DFT results

[BLYP] cubic BAs, +0.8% isotropic strain within the (111) plane: mean atomic volume = 14.7 Å³/atom [observed: unstrained BAs (F-43m): volume = 13.63 Å³/atom (diffraction)]
[PBEsol] InAlN2 (R3m), -1% isotropic strain within the (0001) plane: single-crystal elastic constant C33 = 363.0 GPa, single-crystal elastic constant C44 = 59.24 GPa, energy difference ΔE with respect to the unstrained lattice = 2.953 meV per atom, average of the two in-plane principal stresses (tension taken as positive) = -3.469 GPa, Poisson's ratio (Voigt–Reuss–Hill average) = 0.310, polycrystalline longitudinal sound velocity = 6.988 km/s
[PBEsol] otavite (CdCO3) (R-3c), -0.75% uniaxial strain along [0001]: calculated direct band gap = 3.690 eV
[PBEsol] TiW7 (Im-3m) (remark: doubtful): λ = 0.191
[PBEsol] Ru2GeTi (P4/mmm): mean atomic volume = 13.8 Å³/atom
[PBE] hexagonal close-packed La: compression modulus = 28 GPa [observed: La (α, dhcp, P63/mmc): bulk modulus = 27.9 GPa]
[PBE] rock salt RbBr: mean atomic volume = 43.2 Å³/atom [observed: volume = 40.65 Å³/atom (diffraction)]
[PBEsol] HfTaTi2N4 (I-4m2): compression modulus = 307 GPa